tetragonal CaSeO4 (calcium selenate) (space group I41/a, no. 88), (001) surface, 8.7 Å thick film by GGA-PBEsol -> ionization potential (IP) 7.60 eV
tetragonal Cs2FI (space group P4/mbm, no. 127), sulfur-for-iodine substitution (SI), 1 in every 8 substituted by GGA-PBEsol -> calculated widest band gap in the vicinity of the Fermi level 2.439 eV, calculated HOMO-LUMO energy gap ΔEHL 0.598 eV
WMoS4 (space group Cm) by DFT-LDA -> ΔEf -1.15 eV atom⁻¹
bcc elemental iron, (001) surface, 7.0 Å thick film by GGA-PBEsol -> net magnetization 2.56 μ_B/atom
tetragonal AuIn2 (space group P4/nmm, no. 129), (100) surface, 3.5 Å thick film by GGA-PBE -> avg. NN distance rNN 2.765 Å, distance between the top and bottom atomic planes of the slab 3.898 Å, shortest interatomic contact 2.743 Å
alpha-cristobalite silicon(IV) oxide, (001) surface, 7.0 Å thick film by r2SCAN+D3(BJ) -> E_vac − E_CBM 4.34 eV; vs measured: SiO2 (phase not stated): electron affinity 0.9 eV
rhombohedral InAlAsSb (space group R3m, no. 160) by GGA-PBE -> atomic volume 29.7 Å3/atom
Hf2ZrTiO8 (space group P-42m), neutral O vacancy (4-fold site), 24-atom cell by HSE -> calculated widest band gap in the vicinity of the Fermi level 2.951 eV, calculated HOMO-LUMO energy gap ΔEHL 1.955 eV
monoclinic FeMoSi2 (space group P21, no. 4), (001) surface, 14.0 Å thick film by GGA-PBE (remark: doubtful: it includes the strain energy of another functional's geometry) -> surface energy γ 2.37 J m⁻²
cubic Al3GaN4 (space group Pm-3m, no. 221), sulfur-for-nitrogen substitution (SN) (next to 6 Al), 1 in every 16 substituted by DFT-LDA -> calculated widest band gap in the vicinity of the Fermi level 1.356 eV, calculated HOMO-LUMO energy gap ΔEHL 0.000 eV; vs measured: Al3GaN4 (alloy, P63mc): band gap 5.2 eV (film, doped, 295 K, photoluminescence)
monoclinic Bi2Sb2SeTe5 (space group C2/m, no. 12), ultrathin sheet, 3 layers thick by r2SCAN+D3(BJ) -> ionization potential (IP) 5.02 eV
orthorhombic RuNiSnSi (space group Pmn21, no. 31), (100) surface, 5.5 Å thick film by GGA-PBE -> surface energy γ 1.62 J m⁻²